Computed values

formula & symmetry & system & method & remark & result & experiment \\
\hline
MnTe (manganese(II) telluride) & #36 & - & r2SCAN meta-GGA & - & average electron effective mass 0.74 m₀ & - \\
GdVO$_4$ (gadolinium orthovanadate) & #141 & biaxially strained by -1% in the (001) plane & DFT (PBE) & - & mean atomic volume 13.9 A^3/atom & unstrained GdVO4 (I41/amd): volume 13.63 Å³/atom (diffraction) \\
ordered LiTa$_{0.5}$Nb$_{0.5}$O$_3$ & #5 & biaxially strained by +2% in the (100) plane & HSE06@PBE & - & calculated minimum direct band gap 5.949 eV & - \\
CoZn5O6 & P3m1 & +2% biaxial strain in the (0001) plane, other dimensions held & SevenNet-l3i5 (machine-learned potential) & - & elastic strain energy 8.521 meV/atom; avg. in-plane stress (+ = tension) 5.278 GPa & - \\
CdGeSb2Se5 & P3m1 & -0.5% biaxial strain in the (0001) plane & rev-vdW-DF2 & - & elastic strain energy 0.443 meV/atom; avg. in-plane stress (+ = tension) -0.453 GPa & - \\
NiTiCl$_6$ & #146 & - & revPBE & - & magnetic moment per atom 0.25 Bohr magnetons per atom & - \\
Ga$_6$O & #166 & - & r2SCAN meta-GGA & - & mean atomic volume 20.5 A^3/atom & - \\
Ge$_5$Si$_2$C & #156 & uniaxially strained by -1.5% along [11-20] & DFT (PBEsol) & - & mean ε$_{trans}$ 0.329 % & - \\
elpasolite cesium lithium lanthanum chloride & - & - & r2SCAN meta-GGA & - & mean atomic volume 30.9 A^3/atom & - \\
zinc-blende CdTe & F-43m & +2.4% uniaxial strain along [001] & B3LYP+D3(BJ) & doubtful: it includes the strain energy of another functional's geometry & elastic strain energy 1.051 meV/atom & - \\
MgO (magnesia) & - & uniaxially strained by +3% along [111], zero transverse strain & PET-MAD-S 1.6 (machine-learned potential) & - & elastic strain energy 9.575 meV/atom; uniaxial stress (+ tensile, − compressive) 10.80 GPa & - \\
La$_2$CoP$_2$Se & #187 & - & DFT-LDA & - & density of states within about 0.2 eV of the Fermi energy 1.015 states/eV per atom; spin polarization ratio near the Fermi energy -97.64 %; maximum local spin moment 2.186 Bohr magnetons & - \\
ordered ZnS$_{0.5}$Se$_{0.5}$ & #160 & - & r2SCAN meta-GGA & - & average electron effective mass 0.17 m₀ & - \\
CrFeNi$_2$ & #99 & - & MACE-MPA-0 (machine-learned potential) & - & compression modulus 188 GPa & - \\
CdIn$_2$SnO$_6$ & #187 & - & revPBE & - & density of states within about 0.2 eV of the Fermi energy 0.096 states/eV per atom & - \\
Cs$_4$RhCuC$_4$ & #164 & biaxially strained by +4.5% in the (11-20) plane & DFT (PBEsol) & - & lattice strain Δd/d$_0$ of the (11-20) planes -3.188 % & - \\
InGaPAs & P-4m2 & - & LAK & - & harmonic average of the effective mass of holes over crystal directions 0.162 m₀ & - \\
ordered Zr$_{0.5}$Ti$_{0.5}$Ge$_2$O$_6$ & #5 & - & rigid-ion Morse (force field) & - & mean atomic volume 13.5 A^3/atom & - \\
PbZrO$_3$ (lead zirconium oxide) & #99 & - & PET-OMat-S (machine-learned potential) & - & mean atomic volume 15.0 A^3/atom & PbZrO3 (Pbam): volume 14.27 Å³/atom (100 K, diffraction) \\
cubic hafnium dioxide & #225 & - & DFT (PBEsol) & doubtful: it includes the strain energy of another functional's geometry & ΔE$_f$ -3.68 eV/atom & HfO2 (monoclinic, P21/c): formation enthalpy -1144.7 kJ/mol (298 K) \\
Pb2ZrHfO6 & Pmm2 & -0.8% uniaxial strain along [001] & DFT (PBE) & - & mean atomic volume 14.7 A^3/atom & - \\
CdInAlO$_4$ & #160 & uniaxially strained by -2% along [11-20] & PBEsol+D3 & doubtful: the differences between the cells may be largely numerical noise or rounding & harmonic average of the effective mass of holes over crystal directions 2.564 m₀ & - \\
ordered GeS$_{0.5}$Se$_{0.5}$ & #38 & - & rev-vdW-DF2 & doubtful & harmonic average of the effective mass of holes over crystal directions 0.119 m₀ & - \\
AgCrO$_2$ (silver chromium dioxide) & #12 & - & LDA+U & - & maximum local spin moment 2.862 Bohr magnetons & - \\
ZrTiBr3Cl3 & P31m & -0.5% biaxial strain in the (0001) plane & PBE+D3(BJ) & - & unit-cell edge length a 6.479 angstrom; unit-cell edge length c 5.969 angstrom; density ρ 3.712 g/cc; avg. NN distance r$_{NN}$ 2.509 angstrom; distance from zirconium to the closest atom in its first coordination shell 2.512 angstrom; longest Zr–neighbour distance in the first coordination sphere 3.031 angstrom & - \\
MgPt & #198 & - & TPSS & - & mean atomic volume 16.3 A^3/atom & - \\
alpha-quartz GeO2 & P3221 & +1% biaxial strain in the (10-10) plane & HSE06@PBE & - & calculated E$_g$ 5.01 eV & unstrained GeO2 (hexagonal, quartz type, P3121): band gap 6.6 eV \\
ordered Cs$_{0.5}$Rb$_{0.5}$Fe$_2$As$_2$ & #65 & biaxially strained by -2.4% in the (100) plane & DFT (PBE) & - & density of states at the Fermi energy 0.821 states/eV per atom; spin polarization ratio near the Fermi energy -69.14 %; maximum local spin moment 0.941 Bohr magnetons; elastic strain energy 7.924 meV/atom; avg. in-plane stress (+ = tension) -2.586 GPa & - \\
cubic perovskite potassium magnesium trifluoride & - & biaxially strained by +1.2% in the (001) plane & RPBE & - & calculated E$_g$ 7.20 eV & - \\
ordered In$_{1.5}$Ga$_{1.5}$N$_2$As & #156 & - & DFT-LDA & - & density of states within about 0.4 eV of the Fermi energy 0.158 states/eV per atom & - \\
ordered Si$_{0.5}$Ge$_{0.5}$ & #164 & biaxially strained by +1.5% in the (0001) plane & Tersoff (force field) & - & minimum optical phonon frequency ω$_{min}$ at the Γ point (imaginary modes negative) 59.21 cm^-1 & - \\
LiI & Fm-3m & at 2 GPa & DFT (PBE) & - & calculated minimum direct band gap 4.624 eV & LiI (rock salt, Fm-3m) at ambient pressure: band gap 6.1 eV (mostly low-temperature values) \\